crystal; symmetry; case; functional; mean atomic volume [A^3/atom]; measured
fcc Ru; -; -; DFT-r2SCAN; 14; Ru (P63/mmc): volume 13.57 Å³/atom (diffraction)
AlAgS2; P3m1; +0.5% biaxial strain in the (10-10) plane; DFT-r2SCAN; 18; unstrained AlAgS2 (P3m1): volume 18.14 Å³/atom (diffraction)
ZnRbCsSe; F-43m; -; WC; 33; -
Al4PAs2Sb; R3m; +1% uniaxial strain along [0001]; PET-MAD-S 1.6 (machine-learned potential); 24; -
Al2Fe7; P-3m1; +3.6% biaxial strain in the (0001) plane; DFT-HSE06; 14; -
AsSb3Se4Te2; Pm; -; rev-vdW-DF2; 29; -
Mg3Cd2S2Te3; R3m; -1% biaxial strain in the (0001) plane; DFT-r2SCAN; 30; -
BiZnCsF6; P312; -; DFT-r2SCAN; 21; -
CrB-type ScSi; -; -1% uniaxial strain along [010]; DFT-PBEsol; 18; -
AlTa3C2; P63/mmc; +1.5% uniaxial strain along [1-100]; DFT-r2SCAN; 13; unstrained AlTa3C2 (P63/mmc): volume 13.18 Å³/atom (293 K, diffraction)
RbKCs2S2; P-4m2; -; DFT-r2SCAN; 41; -
RuSc2Mg; P4/mmm; -; DFT-PBEsol; 20; -
MoReS3Te; P3m1; -; rVV10; 20; -
Hg2Zn3S2Te3; R3m; +0.5% biaxial strain in the (10-10) plane; r2SCAN+rVV10; 27; -
Hg3Sb2Br2; P-1; -; rVV10; 35; -
MoTaCN; Imm2; -; DFT-PBEsol; 10; -
AlAu; Pnma; -; DFT-HSE06; 17; -
SrGa3Al; I4mm; -; DFT-r2SCAN; 21; -
Cs2KLa3Te5Se; P1; -; PET-MAD-S 1.6 (machine-learned potential); 41; -
MgCdGe2As4; I-4; at 3 GPa; DFT-PBEsol; 24; -
MoMgSe4; C2/c; -; vdW-DF-cx; 25; -
Rh3Sb; I4/mmm; -; vdW-DF-cx; 15; -
Li2RaGeSe4; I-42m; -; DFT-r2SCAN; 27; -
MgCdO2; I-42d; -; DFT-r2SCAN; 14; -